1. zinc-blende ZnS (F-43m), -1% uniaxial strain along [111]: PBEsol strain-induced change in total energy 0.810 meV atom⁻¹, σ (uniaxial, tension positive) -1.215 GPa
2. Sr2ZrRuO6 (I4/m), +2.4% uniaxial strain along [001]: optB88-vdW average DOS within approximately ±0.2 eV of the Fermi level 0.279 states/eV per atom, spin polarization near E<sub>F</sub> -95.52 %, highest spin moment of any atom 1.397 μ_B
3. BaFe<sub>2</sub>TiO<sub>6</sub> (R3): LDA highest spin moment of any atom 3.414 μ_B
4. Pb<sub>2</sub>BiTaO<sub>6</sub> (R-3), +1% uniaxial strain along [11-20]: HSE06@PBE calculated band-gap energy 2.9 eV
5. ZrMoCS (P-6m2): PW91 (remark: doubtful: it includes the strain energy of another functional's geometry) ΔE<sub>f</sub> -0.9 eV atom⁻¹
6. LiCuS (P6<sub>3</sub>/mmc), +1% biaxial strain in the (0001) plane: r2SCAN hole effective mass (harmonic mean over directions) 0.359 m_0, strain-induced change in total energy 2.172 meV atom⁻¹, avg. in-plane stress (+ = tension) 2.304 GPa
7. ordered Hg<sub>0.5</sub>Zn<sub>0.5</sub>S (P3m1): LDA compression modulus 80 GPa
8. Fe<sub>2</sub>CoPt<sub>3</sub>Ni<sub>2</sub> (Pmm2), +4.5% shear strain between [001] and [010]: PBE magnetization M 1.3 Bohr magnetons per atom
9. α-PbO2-type TiO<sub>2</sub>, +1% biaxial strain in the (010) plane, other dimensions held: PBEsol strain-induced change in total energy 2.939 meV atom⁻¹, avg. in-plane stress (+ = tension) 5.096 GPa
10. Hf2GeSiO8 (C2): PBE average volume per atom 24 Å^3/atom
11. Li2TaNbO6 (R3): HSE06@PBE calculated band-gap energy 5.5 eV
12. SnTiS<sub>2</sub>Se<sub>2</sub> (P3m1): LDA DOS at the Fermi level 0.630 states/eV per atom
13. CuAu-ordered Ga<sub>0.5</sub>In<sub>0.5</sub>P (P-4m2), at 1.5 GPa: GW (G0W0@PBE) calculated band-gap energy 1.7 eV; vs measured: Ga0.5In0.5P (alloy, F-43m) at ambient pressure: band gap = 1.85 eV (direct)
14. Ca<sub>6</sub>As<sub>2</sub>Cl<sub>3</sub>Br<sub>3</sub> (Pmmm): PET-OMAD-S (machine-learned potential) lowest optical phonon frequency at Γ (imaginary shown as negative) 29.46 cm⁻¹
15. MgCdZnO3 (P3m1), -1% biaxial strain in the (11-20) plane: LDA (remark: doubtful) hole effective mass (harmonic mean over directions) 1.128 m_0
16. ordered HfS<sub>1.5</sub>Te<sub>0.5</sub> (P3m1): rev-vdW-DF2 ΔE<sub>f</sub> -1.3 eV atom⁻¹
17. TaMoC<sub>2</sub> (P4/mmm), on the lattice of TaNbC2: PBEsol nearest-neighbor distance averaged over all atoms 2.221 Å, average nearest-neighbor distance at the 6-coordinate Mo site 2.223 Å
18. AlN: PBEsol Hill-averaged shear modulus G<sub>H</sub> 119.1 GPa, E<sub>VRH</sub> 298.2 GPa, stiffness matrix element C11 378.7 GPa, stiffness matrix element C12 136.4 GPa, stiffness matrix element C13 106.6 GPa; vs measured: shear modulus = 130 GPa (polycrystal, ultrasonic), Young's modulus = 345 GPa (bulk value), C11 = 410 GPa, C12 = 149 GPa, C13 = 99 GPa (wurtzite, 298 K)
19. SiGa (P6<sub>3</sub>/mmc): LDA average volume per atom 17 Å^3/atom
20. GeSi2N4 (R3m), at 16 GPa: HSE06@PBE calculated band-gap energy 4.1 eV
21. columbite-type MgNb<sub>2</sub>O<sub>6</sub>, +1.5% shear strain between [100] and [010]: SevenNet-0 (machine-learned potential) strain-induced change in total energy 0.416 meV atom⁻¹, τ<sub>shear</sub> 0.746 GPa
22. La<sub>3</sub>Pt<sub>2</sub> (R-3): LAK average DOS within approximately ±0.4 eV of the Fermi level 0.892 states/eV per atom
23. CdGe2SiTe5 (P3m1), -2.4% biaxial strain in the (0001) plane: rev-vdW-DF2 average volume per atom 27 Å^3/atom
24. LuYTa<sub>2</sub>O<sub>8</sub> (P2): PBE ΔE<sub>f</sub> -3.3 eV atom⁻¹
25. ε-Fe, +3% uniaxial strain along [11-20], other dimensions held: EAM (force field) strain-induced change in total energy 3.335 meV atom⁻¹, σ (uniaxial, tension positive) 3.304 GPa
26. Ru<sub>2</sub>FeTa (Fm-3m): PBEsol average DOS within approximately ±0.2 eV of the Fermi level 0.626 states/eV per atom, average electron speed at the Fermi level 3.323 10⁵ m/s, spin polarization near E<sub>F</sub> -20.09 %, Hill-averaged shear modulus G<sub>H</sub> 110.2 GPa, E<sub>VRH</sub> 289.5 GPa, stiffness matrix element C11 378.7 GPa
27. Zr<sub>4</sub>WSi<sub>5</sub> (R-3m): PET-MAD-S 1.6 (machine-learned potential) lowest optical phonon frequency at Γ (imaginary shown as negative) 79.80 cm⁻¹
28. Mg<sub>4</sub>SnSiO<sub>8</sub> (F-43m): optB88-vdW calculated direct gap E<sub>g</sub>,dir 2.909 eV
29. RbAsF<sub>6</sub> (R-3): HSE06@PBE calculated direct gap E<sub>g</sub>,dir 8.179 eV
30. Zr<sub>2</sub>N<sub>2</sub>O (P2<sub>1</sub>/m): PBE0@PBE calculated band-gap energy 2.8 eV
31. ZrOs<sub>2</sub> (P6<sub>3</sub>/mmc): r2SCAN average volume per atom 17 Å^3/atom; vs measured: volume = 16.57 Å³/atom (diffraction)
32. HgCd<sub>7</sub>S<sub>6</sub>Te<sub>2</sub> (P3m1): SevenNet-0 (machine-learned potential) ΔE<sub>f</sub> -0.5 eV atom⁻¹